First-principles data

HfZr$_2$O$_6$ (space group Immm, #71) was studied in DFT (r2SCAN), where its calculated band gap equals 3.95 eV.
BaSrHfSnO$_6$ (space group P4$_2$/mmc, #131) ((001) plane strained biaxially by -3%) was studied in DFT (PBEsol), where its calculated band gap equals 4.10 eV.
Within optB86b-vdW, In$_4$PN$_3$ (space group P$\bar{4}$3m, #215) is found to have a calculated band gap of 0.00 eV.
NaSb$_2$ (space group C2/m, #12) was studied in TPSS, where its calculated band gap equals 0.00 eV.
CuBiSCl$_2$ (space group Cmcm, #63) was studied in r2SCAN+D3(BJ), where its calculated band gap equals 0.80 eV. As measured, CuBiSCl2 (Cmcm) has an optical gap of 1.25 eV (at an unstated temperature, by diffuse reflectance, on a polycrystalline sample).
PbZnSeTe (space group Fmmm, #69) was studied in revPBE, where its calculated band gap equals 0.00 eV.
Within DFT (PBE), SnPb$_3$Se$_4$ (space group Cmmm, #65) ((001) biaxial strain, ε$_∥$ = +1.5%, ε$_⊥$ = 0) is found to have a calculated band gap of 0.00 eV.
Within DFT (PBE), IrPd$_3$ (space group P$\bar{6}$m2, #187) (P = 6 GPa) is found to have a calculated band gap of 0.00 eV.
Within hybrid DFT (HSE06), ordered InSe$_{0.75}$S$_{0.25}$ (space group P3m1, #156) ((0001) biaxial strain, ε$_∥$ = +2%, ε$_⊥$ = 0) is found to have a calculated band gap of 0.87 eV.
Within HSE06@PBE, Li$_2$TaNbO$_6$ (space group R$\bar{3}$, #148) is found to have a calculated band gap of 4.82 eV.
Within hybrid DFT (HSE06), hexagonal diamond Si is found to have a calculated band gap of 1.05 eV. As measured, Si (P63/mmc) has a band gap of 1.2 eV (4-layer polytype, optical transmission).
Within PBE+D3(BJ), HfPtS$_4$ (space group P2/m, #10) is found to have a calculated band gap of 0.68 eV.